Computed values

| compound | symmetry | case | measured | method | remark | average volume per atom [Å3/atom] |
|---|---|---|---|---|---|---|
| Au4C2N3F3 | P-62m | - | - | PBE+D3(BJ) | - | 15.8 |
| NbPb2LaO6 | Pmm2 | - | - | SevenNet-l3i5 (machine-learned potential) | - | 18.3 |
| ordered Hf0.4Zr0.6N | R-3m | uniaxially strained by -0.5% along [010] | - | PET-OMAD-S (machine-learned potential) | - | 11.6 |
| MoZrTe4 | P-6m2 | +4.5% equibiaxial strain in (0001) | - | rev-vdW-DF2 | - | 29.6 |
| Zn2MgS3 | P3m1 | - | - | MACE-MPA-0 (machine-learned potential) | - | 21.2 |
| Mg4SSeTe2 | P-42m | +1% equibiaxial strain in (001) | - | DFT-PBEsol | - | 28.6 |
| BiAlZn6 | R-3m | - | - | DFT-PBE | - | 18.6 |
| ZrCdO2Se | P4/mmm | - | - | PET-OMat-S (machine-learned potential) | - | 18.8 |
| HfTiB2 | Pmc21 | -4.5% biaxial strain in the (001) plane | - | DFT-PBEsol | - | 10.9 |
| NiMo2 | Fm-3m | at a pressure of 3 GPa | - | PET-OMat-S (machine-learned potential) | - | 15.6 |
| Heusler YCu2In | Fm-3m | - | volume 17.98 Å³/atom (diffraction) | DFT-PBEsol | - | 17.5 |
| 3C-elemental silver | - | at a pressure of 6 GPa | Ag (Fm-3m) at ambient pressure: volume 17.05 Å³/atom (293 K, diffraction) | PET-MAD-S 1.6 (machine-learned potential) | - | 16.4 |
| GeSiN2O | P21 | +1% equibiaxial strain in (100) | - | DFT-PBE | - | 13.4 |
| ordered In0.75Ga0.25P | R3m | -0.8% equibiaxial strain in (0001) | - | CHGNet 0.3.0+D3(BJ) (machine-learned potential) | - | 23.5 |
| NiNa2O6 | R-3 | - | - | PET-OMat-S (machine-learned potential) | doubtful: it relaxed to a cell whose proportions differ from the given one's by over 8% | 11.8 |
| ordered In0.5Ga0.5N | P-4m2 | uniaxially strained by +1% along [100] | - | PET-OMat-S (machine-learned potential) | - | 13.9 |
| GaAl2AsSb2 | Cm | - | - | r²SCAN+SOC | - | 27.0 |
| HgGeO3 | R32 | - | - | DFT-PBEsol | - | 11.8 |
| GaIn3Se3S | P3m1 | -0.75% equibiaxial strain in (0001) | - | SevenNet-l3i5+D3(BJ) (machine-learned potential) | - | 27.3 |
| LaCu2 | P6/mmm | - | volume 20.81 Å³/atom (diffraction) | DFT-PBEsol | - | 19.8 |
| tetragonal silicon disulfide | I-42d | - | volume 21.34 Å³/atom (diffraction) | PBE+D3(BJ) | - | 21.3 |
| ZrTi2PbO6 | R32 | - | - | SevenNet-l3i5 (machine-learned potential) | - | 12.1 |
| CdSnO2 | Aem2 | - | - | rev-vdW-DF2 | - | 16.2 |
| PTaBr8 | P2/m | - | - | PBE+D3(BJ) | - | 28.9 |